First-principles data

- HfO2 in No. 137: r²SCAN V/N 11.1 Å³ per atom [expt.: HfO2 (P21/c): volume = 11.53 Å³/atom (diffraction)]
- ReNbS4, two-dimensional crystal: HSE06 (remark: doubtful: the gap is so narrow that the bands may be crossed or inverted) computed Eg^dir 0.032 eV
- 4H-SiC in No. 186, started as P63mc: WC (remark: doubtful: it includes the strain energy of another functional's geometry) ΔEf -0.28 eV per atom [expt.: formation enthalpy = -66.6 kJ/mol (4H)]
- MoW2Ta2 in No. 42, -0.8% uniaxial strain along [001]: EAM (force field) elastic strain energy 0.961 meV per atom, uniaxial stress (tension positive) -2.308 GPa
- Ba2STe in R-3m: GW (G₀W₀@PBE) computed Eg^dir 3.090 eV
- trigonal Se: PBE+D3 V/N 25.9 Å³ per atom [expt.: volume = 27.10 Å³/atom (diffraction)]
- LiBaP in P-62m: r2SCAN+SOC ΔEf -1.03 eV per atom
- ordered W0.5Mo0.5Te2 in No. 187, -2.25% biaxial strain in the (0001) plane: rev-vdW-DF2 a-axis lattice constant 3.455 Å, lattice constant c 14.25 Å, theoretical density 8.903 g/cm^3, average nearest-neighbor distance ⟨dNN⟩ 2.721 Å, shortest Te–neighbor distance in the first coordination shell 2.718 Å, distance from Te to its farthest first-shell neighbor 2.725 Å
- MnAl2Te4 in Fmm2, -1.6% biaxial strain in the (001) plane: MACE-MPA-0 (machine-learned potential) V/N 31.8 Å³ per atom
- SnZrHfS6 in No. 156, +2% biaxial strain in the (0001) plane, other dimensions held: HSE06@PBE computed bandgap energy 1.83 eV
- HfSn2S6 in No. 164, -3% biaxial strain in the (0001) plane: PBE+D3(BJ) hole effective mass mh* harmonically averaged over directions 0.374 m₀, elastic strain energy 21.51 meV per atom, half-trace of the in-plane stress tensor (compression negative) -5.360 GPa
- Pt in No. 225: GFN1-xTB (tight binding) elastic stiffness c11 198.6 GPa, elastic stiffness c12 191.4 GPa, elastic stiffness c44 -24.17 GPa [expt.: C11 = 346 GPa (single crystal), C12 = 250.7 GPa (fcc, 298 K), C44 = 77 GPa (fcc)]
- VPF in No. 65: MACE-MPA-0 (machine-learned potential) (remark: not the ground state; doubtful: it relaxed to a cell whose proportions differ from the given one's by over 8%) V/N 16.6 Å³ per atom
- RbCsFCl in No. 99, +1.5% uniaxial strain along [110], other dimensions held: vdW-DF-cx elastic strain energy 0.983 meV per atom, uniaxial stress (tension positive) 0.590 GPa
- L12 Au3Fe: EAM (force field) (remark: not the ground state) V/N 15.5 Å³ per atom
- InSc2YN4 in No. 10, +0.5% uniaxial strain along [001]: PBEsol V/N 12.4 Å³ per atom